At the HSEsol level, CsLu7Se11 (Cmce) shows a computed bandgap energy of 2.21 eV.
According to G0W0@r2SCAN, Zn2MoO4(SeO3) (P2_1) (on the r2SCAN structure) has a computed bandgap energy of 6.22 eV.
Experiment gives NiTa2O6 (P42/mnm) a = 4.7, c = 9.1 Å (trirutile). According to PBE+U, NiTa2O6 (P42/mnm) has a lattice parameter along the a axis of 4.787 Å and a c lattice constant of 9.189 Å.
At the RPBE level, Re4Si7 (Cm) shows a formation energy of -0.38 eV atom⁻¹.
When NdVO4 (I41/amd) is measured, the highest zone-centre phonon is 871.1 cm⁻¹ (Raman). At the rev-vdW-DF2 level, tetragonal NdVO4 (remark: without LO-TO splitting) shows a maximum zone-center phonon frequency (no LO-TO splitting) of 875 cm⁻¹.
According to revTPSS, Mg7Si4O14(OH)2 (C2) has an orientation-averaged shear modulus G of 90.0 GPa, an isotropic Young's modulus of 222 GPa and a ν_iso of 0.236.
Experimentally, Mn3Ta2O8 (I41/a) has a = 11.213, c = 9.772 Å (100 K, diffraction). At the AM05 level, Mn3Ta2O8 (I4_1/a) shows a lattice parameter along the a axis of 11.196 Å and a c lattice constant of 9.762 Å.
As measured, CeRh3 (Pm-3m) has a = 4.012 Å (Cu3Au type). At the revPBE+D3 level, CeRh3 (Pm-3m) shows a lattice parameter along the a axis of 3.992 Å.
Experiment gives MnNb2O6 (Pbcn) a volume of 11.73 Å³/atom (diffraction). According to r2SCAN0, MnNb2O6 (Pbcn) has a V/N of 11.6 Å³/atom.
Experimentally, NaYTe4O10 (P42/nbc) has a volume of 16.82 Å³/atom (298 K, diffraction). According to rev-vdW-DF2, NaYTe4O10 (P4_2/nbc) has a V/N of 16.9 Å³/atom.
According to PBE0, hübnerite (MnWO4) (remark: the highest of several in any direction) has a LO phonon frequency at Γ of 915 cm⁻¹.
When LiNbO3 (R3c) is measured, the static permittivity is 28 (single crystal, 298 K, component along modulating field). At the HSEsol level, ferroelectric LiNbO3 (R3c) shows an εs of 35.2.
At the revPBE level, Ba3V2O8 (R-3m) shows a formation energy of -2.76 eV atom⁻¹.
As measured, EuS (Fm-3m) has a zone-centre TO phonon of 178 cm⁻¹ (300 K). At the revPBE+D3 level, rock-salt EuS (Fm-3m) shows a transverse optical phonon frequency at the Γ point of 220 cm⁻¹.
According to DFT (r2SCAN), CeCo3B2 (P6/mmm) has a spin magnetic moment of Ce of 0.54 μ_B and a spin magnetic moment of Co of 0.73 μ_B.
Experimentally, ScPd (Pm-3m) has a volume of 17.69 Å³/atom (diffraction). According to revTPSS, ScPd (Pm-3m) has a V/N of 17.6 Å³/atom.